Tersoff (force field) run on ZnO (F-43m), +4.5% uniaxial strain along [001] finished: mean atomic volume = 11.9 A^3/atom [measured: unstrained ZnO (P63mc): volume 11.90 Å³/atom (293 K, diffraction)]
SevenNet-l3i5 (machine-learned potential) run on CdBeO2 (P-4m2) finished: mean atomic volume = 11.2 A^3/atom
AM05 run on WRu3In2 (P4/mmm) finished: mean atomic volume = 15.5 A^3/atom
GGA-PBEsol run on delafossite GaCuO2, ε_[0001] = -0.8%, uniaxial finished: mean atomic volume = 10.9 A^3/atom [measured: unstrained GaCuO2 (R-3m): volume 11.32 Å³/atom (diffraction)]
GGA-PBEsol run on Zr4Si2CN (P-3m1), biaxially strained by -1.5% in the (0001) plane finished: mean atomic volume = 15.2 A^3/atom
r²SCAN run on Sn2CdBeSbAs3 (Cm), biaxially strained by -1.2% in the (001) plane finished: mean atomic volume = 26.2 A^3/atom
PET-MAD-S 1.6 (machine-learned potential) run on CaB2C2 (I4/mcm) finished: mean atomic volume = 10.6 A^3/atom
r²SCAN run on Mg2CdZnO4 (P4mm), -1.5% biaxial strain in the (001) plane finished: mean atomic volume = 10.6 A^3/atom
vdW-DF2 run on Ba2Au (P-3m1) finished: mean atomic volume = 53.0 A^3/atom
r2SCAN+D3(BJ) run on Al3N2P (I-4m2) finished: mean atomic volume = 13.0 A^3/atom
PET-OMat-S+D3(BJ) (machine-learned potential) run on δ-GaSe (P63mc), ε_[1-100] = +2%, uniaxial finished: mean atomic volume = 24.8 A^3/atom [measured: unstrained GaSe (P63mc): volume 24.41 Å³/atom (diffraction)]
PET-OMat-S (machine-learned potential) run on Hg3SSe2 (P3m1), at 8 gigapascals finished: mean atomic volume = 25.9 A^3/atom